First-principles data

AuGa (Pnma) by DFT-PBE → volume per atom 18.6 A^3/atom; vs lab value: volume 17.14 Å³/atom (diffraction)
wurtzite InAs by DFT-r2SCAN → volume per atom 28.5 A^3/atom; vs lab value: InAs (F-43m): volume 27.79 Å³/atom (diffraction)
YNbO4 (P-4m2), P = 5 GPa by DFT-PBEsol (remark: doubtful) → conduction-band effective mass 0.59 m_0
NaCuGa2O4 (P-6m2) by DFT-r2SCAN (remark: doubtful: it includes the strain energy of another functional's geometry) → E_f -1.64 eV/atom